compound, space group, experiment, theory, remark, clamped-ion permittivity
AgInSe2, "I-42d, #122", electronic permittivity 7.2 (298 K), DFT-r2SCAN, a coarse k-mesh leaves it low, 7.8
GaSe, "P-6m2, #187", "electronic permittivity 7.45 (in the basal plane, infrared channel spectra)", DFT-r2SCAN, a coarse k-mesh leaves it low, 7.3
GaSb, "F-43m, #216", "electronic permittivity 14.44 (300 K, reflectance and oscillator fit)", DFT-r2SCAN, a coarse k-mesh leaves it low, 13.8
BaSnO3, Pm-3m, "electronic permittivity 4.3 (cubic perovskite, single crystal, 300 K, spectroscopic ellipsometry)", DFT-r2SCAN, a coarse k-mesh leaves it low, 4.3
AgAlSe2, "I-42d, #122", -, DFT-r2SCAN, a coarse k-mesh leaves it low, 6.0
CuI, "F-43m, #216", "CuI (zincblende, F-43m): electronic permittivity 5.5", DFT-r2SCAN, a coarse k-mesh leaves it low, 5.7
BaTiO3, "P4mm, #99", "BaTiO3 (tetragonal perovskite, P4mm): electronic permittivity 5.3 (single crystal, ellipsometry)", DFT-r2SCAN, a coarse k-mesh leaves it low, 5.7
SiC, P63mc (6H), -, DFT-r2SCAN, a coarse k-mesh leaves it low, 6.5